{"compound": "Ag1 Cs1 Na2 O2", "space_group": "Fmmm", "method": "DFT-PBEsol", "remark": "doubtful: it relaxed to a cell whose proportions differ from the given one's by over 8%", "cell volume per atom [Å³/atom]": 18.8}
{"compound": "Pd1 Zn3", "space_group": "I4/mmm", "method": "DFT-r2SCAN", "cell volume per atom [Å³/atom]": 13.9}
{"compound": "Zr5TaRu8Ga2", "space_group": "P2/m", "method": "DFT-HSE06", "cell volume per atom [Å³/atom]": 16.0}
{"compound": "Co20 Fe1 Mn1 Ni2", "space_group": "Amm2", "method": "DFT-PBEsol", "remark": "doubtful", "cell volume per atom [Å³/atom]": 10.4}
{"compound": "C4 Hf1 Nb2 V1", "space_group": "I4/mmm", "method": "DFT-PBEsol", "cell volume per atom [Å³/atom]": 10.8}
{"compound": "Al1 In2 Pd1 Pt1 Rh1 Zr3", "space_group": "Pm", "method": "DFT-PBEsol", "cell volume per atom [Å³/atom]": 18.3}
{"compound": "InGa4P4Sb", "space_group": "Imm2", "method": "DFT-r2SCAN", "cell volume per atom [Å³/atom]": 22.7}
{"compound": "strontium yttrium oxide", "space_group": "Cmcm", "measured": "SrY2O4 (Pnma): volume 14.58 Å³/atom (diffraction)", "method": "DFT-PBEsol", "cell volume per atom [Å³/atom]": 14.6}
{"compound": "Br1 Cl2 Li1 Mg1", "space_group": "P2₁/m", "method": "r2SCAN+D3(BJ)", "cell volume per atom [Å³/atom]": 21.7}
{"compound": "Sr2PbO4-type cadmium stannate", "measured": "volume 12.51 Å³/atom (diffraction)", "method": "r2SCAN+D3(BJ)-ATM", "cell volume per atom [Å³/atom]": 12.6}
{"compound": "Nb1 Sb1 Zr1", "space_group": "Pnma", "method": "MACE-MPA-0 (machine-learned potential)", "cell volume per atom [Å³/atom]": 20.9}
{"compound": "Nb2Au3", "space_group": "I4/mmm", "method": "SevenNet-0 (machine-learned potential)", "cell volume per atom [Å³/atom]": 17.9}
{"compound": "HfZrNb2Si2", "space_group": "I4mm", "method": "DFT-PBEsol", "cell volume per atom [Å³/atom]": 17.5}
{"compound": "CaRu2BSnSi", "space_group": "P4mm", "method": "DFT-PBEsol", "cell volume per atom [Å³/atom]": 16.3}
{"compound": "iron disilicide", "space_group": "P4₂/mnm", "measured": "FeSi2 (P4/mmm): volume 12.47 Å³/atom (diffraction)", "method": "PET-OMat-S (machine-learned potential)", "cell volume per atom [Å³/atom]": 14.8}
{"compound": "Hf3ZrNi4Ge4", "space_group": "Pm", "method": "DFT-r2SCAN", "cell volume per atom [Å³/atom]": 15.2}
{"compound": "Co1 W1", "space_group": "P6₃/mmc", "method": "EAM (force field)", "cell volume per atom [Å³/atom]": 14.1}
{"compound": "Ag5 Ni3", "space_group": "Cmmm", "method": "DFT-r2SCAN", "cell volume per atom [Å³/atom]": 14.7}
{"compound": "C2 V3", "space_group": "Cmcm", "method": "DFT-PBEsol", "cell volume per atom [Å³/atom]": 9.5}
{"compound": "K1 O1 Tl1", "space_group": "C2/m", "measured": "volume 23.41 Å³/atom (diffraction)", "method": "DFT-HSE06", "cell volume per atom [Å³/atom]": 23.9}
{"compound": "Mg1 Pb4 Se5", "space_group": "I4", "method": "DFT-PBEsol", "cell volume per atom [Å³/atom]": 27.0}
{"compound": "Al3 As4 Ga5 P4", "space_group": "P-1", "method": "DFT-r2SCAN", "cell volume per atom [Å³/atom]": 17.8}
{"compound": "Au1 Bi1 In1 Pd5", "space_group": "Immm", "method": "PET-OMAD-S (machine-learned potential)", "cell volume per atom [Å³/atom]": 16.5}
{"compound": "Ge1 Sn1", "space_group": "P6₃/mmc", "method": "DFT (LDA)", "cell volume per atom [Å³/atom]": 27.2}
{"compound": "Al1 In3 O4", "space_group": "Amm2", "method": "DFT-r2SCAN", "cell volume per atom [Å³/atom]": 16.8}
{"compound": "Ga2TeSe", "space_group": "P3m1", "method": "PBEsol+D3(BJ)", "cell volume per atom [Å³/atom]": 25.5}
{"compound": "Au4 In1 Sb1 Sn2", "space_group": "Pmm2", "method": "r2SCAN+D3(BJ)-ATM", "cell volume per atom [Å³/atom]": 21.7}
{"compound": "Ge1 Sc2 Te4", "space_group": "P-1", "method": "PET-OMAD-S (machine-learned potential)", "cell volume per atom [Å³/atom]": 28.6}
{"compound": "Mg1 Ni2 Te3", "space_group": "P6₃22", "method": "DFT-PBEsol", "cell volume per atom [Å³/atom]": 20.1}
{"compound": "Ni2 Se3 Sn1", "space_group": "P-3m1", "method": "DFT-PBEsol", "cell volume per atom [Å³/atom]": 18.3}
{"compound": "Ru6 Ta1 Ti1", "space_group": "Pmm2", "method": "SevenNet-0 (machine-learned potential)", "cell volume per atom [Å³/atom]": 14.6}
{"compound": "Cu1 La8 Sn2", "space_group": "P-1", "method": "DFT-r2SCAN", "cell volume per atom [Å³/atom]": 32.3}